## Sr2Cu2Hg (R-3m)
PBEsol results
volume: 27 Å³/atom

## SnSeS (R-3m), temperature: 300
r2SCAN+rVV10 results
lattice thermal conductivity in its best direction at 300 K by the Boltzmann equation in r2SCAN: 11.42 W/(m K)
mean lattice thermal conductivity with one isotope of each element at 300 K by the Boltzmann equation in r2SCAN: 8.02 W/(m K)
share of the heat-carrying phonons' scattering that is by four-phonon collisions at 300 K by the Boltzmann equation in r2SCAN: 5 %
free path beyond which half of the heat is carried at 300 K by the Boltzmann equation in r2SCAN: 39.6 nm

## Zr3Pb (Cmcm)
PBEsol results
formation energy: -0.2 eV/atom

## GaPSeS3 (P1)
r2SCAN+rVV10 results
magnetic moment: 0.0 μB/atom

## LiTl2YCl6 (Fm-3m)
r2SCAN+rVV10 results
remark: without LO-TO splitting
highest zone-center phonon: 312 cm-1

## CaCuSb2 (P4/nmm)
PBEsol results
density: 6.30 g/cm³
states at Fermi level: 0.38 per eV per atom

## CsSbF6 (cesium hexafluoroantimonate) (R-3)
r2SCAN+rVV10 results
volume: 17 Å³/atom
experimental value: volume = 18.62 Å³/atom (diffraction)

## LiMg2Au (F-43m)
r2SCAN results
volume: 17 Å³/atom

## Ga3HfN4 (P3m1)
r2SCAN, for the best-conducting or the mean polarisation results
remark: above a zero of ε1 at 1.70 eV that is too damped to count
energy of the lowest plasmon for the best-conducting or the mean polarisation: 19.44 eV

## YB2C (P42/mbc)
r2SCAN+rVV10 results
magnetic moment: 0.0 μB/atom

## ZrSnO4 (Pmmm)
r2SCAN+rVV10 results
calculated least direct gap: 2.66 eV

## chalcopyrite silver gallium selenide, temperature: 300
Boltzmann equation in PET-MAD, on a structure that the potential relaxed and DFT didn't results
mean lattice thermal conductivity at 300 K by the Boltzmann equation in a learned potential: 0.92 W/(m K)
lattice thermal conductivity in its best direction at 300 K by the Boltzmann equation in a learned potential: 0.95 W/(m K)
lattice thermal conductivity in its worst direction at 300 K by the Boltzmann equation in a learned potential: 0.85 W/(m K)
ratio of the best direction's lattice thermal conductivity to the worst's at 300 K by the Boltzmann equation in a learned potential: 1.12
mean lattice thermal conductivity with one isotope of each element at 300 K by the Boltzmann equation in a learned potential: 0.92 W/(m K)
mean width of the phonons, as a share of their frequency, at 300 K by the Boltzmann equation in a learned potential: 4.4 %
experimental value: thermal conductivity = 0.011 W/(cm K) (chalcopyrite, single crystal)